We ran PBEsol on MnFe3Co2Ni2 intermetallic [No. 38] (remark: doubtful) and found that its volume is 11 Å³/atom.
We ran HSE06 on Au5In intermetallic [No. 123] and found that its bulk modulus is 110 GPa.
We ran HSE06+D3(BJ) on C32H16O6 [No. 14] (P = 2 GPa) and found that its lowest optical phonon at the zone centre (negative if imaginary) is 23.44 cm⁻¹.
We ran B3LYP on the magnesium mercury beryllium selenide MgHg2Be2Se5 [No. 119] and found that its calculated smallest direct gap is 2.057 eV.
We ran HSE06 on Hf4Co3Au [Pm] and found that its formation energy is -0.2 eV/atom.
When the scandium tantalum iron germanide ScTaFeGe2 [No. 12] (in the unit cell of ScZrFeGe2) is calculated with PBEsol, the elastic Debye temperature is 346.3 K.
When FTeY [No. 194] is calculated with HSE06, the volume is 24 Å³/atom.
We ran HSE06 on CdClCs2I3 [No. 71] and found that its calculated smallest direct gap is 2.985 eV.
When SnCd3Se4 [I4/mmm] (-2% biaxial strain in the (001) plane) is calculated with r2SCAN, the lattice constant a is 5.667 Å, the lattice constant c is 11.64 Å, the density is 6.860 g/cm³, the mean distance to the nearest neighbour is 2.834 Å, the shortest distance from Cd to its first shell of neighbours is 2.833 Å and the longest distance from Cd to its first shell of neighbours is 2.909 Å.
We ran r2SCAN on ordered Si0.5Sn0.5 [No. 91] (+5.4% shear, axes [100] and [001]) and found that its mean distance to the nearest neighbour is 2.513 Å, its shortest distance from Sn to its first shell of neighbours is 2.588 Å and its longest distance from Sn to its first shell of neighbours is 2.768 Å.
When Al2B6N5P3 [No. 156] is calculated with SevenNet-0 (machine-learned potential), the lowest optical phonon at the zone centre (negative if imaginary) is 71.22 cm⁻¹.
When C6H12N2PdS4 [P-1] is calculated with r2SCAN+rVV10, the calculated smallest direct gap is 2.475 eV.
When the vanadium carbide VC [No. 63] is calculated with PBEsol, the volume is 8 Å³/atom. Experimentally, VC (Fm-3m) has a volume of 9.14 Å³/atom (diffraction).
When Co2Ga2Se5 [P-3m1] (at 1.5 GPa) is calculated with optB88-vdW, the volume is 21 Å³/atom.
When the zirconium telluride ZrTe [No. 187] (+3% strain applied along the [1-100] axis) is calculated with r2SCAN, the mean transverse strain is -0.819 %.
When TiCu2 intermetallic [No. 63] (-0.75% strain applied along the [001] axis) is calculated with EAM (force field) (remark: doubtful: it relaxed to a cell whose proportions differ from the given one's by over 8%), the energy relative to the unstrained cell is 0.273 meV/atom and the uniaxial stress, positive in tension is -0.855 GPa.
We ran SevenNet-0 (machine-learned potential) on the gold aluminum tin selenide AuAlSnSe4 [No. 5] (ordered I-4 structure) and found that its volume is 27 Å³/atom.
When Mg3S2Se4Zn3 [No. 156] (P = 1 GPa) is calculated with HSE06, the lattice constant a is 4.029 Å, the lattice constant c is 19.70 Å, the density is 3.891 g/cm³, the mean distance to the nearest neighbour is 2.438 Å, the shortest distance from S to its first shell of neighbours is 2.341 Å and the longest distance from S to its first shell of neighbours is 2.445 Å.
We ran MACE-MPA-0 (machine-learned potential) on the magnesium indium cobalt chloride MgInCoCl6 [No. 149] and found that its bulk modulus is 18 GPa.
We ran PBEsol on CGe3Sn2 [No. 156] and found that its elastic constant C33 is 153.7 GPa, its elastic constant C44 is 34.55 GPa, its Poisson's ratio (Hill average) is 0.270, its Vickers hardness (empirical estimate) is 5.700 GPa, its longitudinal speed of sound in a polycrystal is 4.540 km/s and its transverse speed of sound in a polycrystal is 2.549 km/s.
When the hafnium vanadium tin sulfide HfV2SnS8 [No. 10] is calculated with optB86b-vdW, the density of states within about 0.4 eV of the Fermi level is 0.549 states/eV per atom, the spin polarisation near the Fermi level is 66.10 % and the largest spin moment on one atom is 1.105 μB.
When Zr2VAl3 intermetallic [No. 166] (moments aligned ferromagnetically) is calculated with HSE06 (remark: doubtful: it includes the strain energy of another functional's geometry), the formation energy is -0.5 eV/atom.
We ran PBEsol on the chromium vanadium zirconium nitride CrVZrN3 [No. 156] (biaxially strained by +1.5% in the (0001) plane) and found that its net magnetic moment is 0.4 μB/atom.
When ordered AgCl0.5I0.5 [No. 156] (+1.5% strain along [11-20], no Poisson relaxation) is calculated with PET-OMAD-S (machine-learned potential), the energy relative to the unstrained cell is 0.838 meV/atom and the uniaxial stress, positive in tension is 0.607 GPa.
We ran HSE06 on Na5CuO2Te [P4/mmm] (+2.4% shear strain between [100] and [001]) and found that its calculated smallest direct gap is 2.918 eV, its hole mass (harmonic mean over directions) is 0.841 m_e, its energy relative to the unstrained cell is 0.393 meV/atom and its shear stress is 0.266 GPa.
We ran PET-OMat-S (machine-learned potential) on TiAu3 intermetallic [No. 59] and found that its shear modulus (Hill average) is 51.85 GPa, its Young's modulus (Hill average) is 139.0 GPa, its Poisson's ratio (Hill average) is 0.341, its longitudinal speed of sound in a polycrystal is 3.732 km/s, its transverse speed of sound in a polycrystal is 1.835 km/s and its elastic Debye temperature is 237.5 K.
When Au3Mg intermetallic [No. 139] (-1% strain applied along the [001] axis) is calculated with AM05, the density of states within about 0.2 eV of the Fermi level is 0.295 states/eV per atom and the mean Fermi velocity is 11.64 10⁵ m/s.
When the aluminum hafnium oxide Al2Hf2O7 [No. 12] is calculated with BLYP (remark: doubtful: it includes the strain energy of another functional's geometry), the formation energy is -3.3 eV/atom.
We ran HSE06 on PdCu intermetallic [No. 166] and found that its density of states within about 0.2 eV of the Fermi level is 0.289 states/eV per atom and its mean Fermi velocity is 10.26 10⁵ m/s.
When MnPd2Pt9 [P4/mmm] is calculated with r2SCAN (remark: doubtful), the net magnetic moment is 0.4 μB/atom.
We ran r2SCAN+D3(BJ) on InBP2 [P-4m2] and found that its calculated band gap is 0.4 eV.
When ordered VS0.25Se1.5Te0.25 [No. 8] (in the unit cell of Mo4SSe6Te) is calculated with r2SCAN+D3(BJ), the mean distance to the nearest neighbour is 2.464 Å and the mean distance from the V site to its 6 nearest neighbours is 2.495 Å.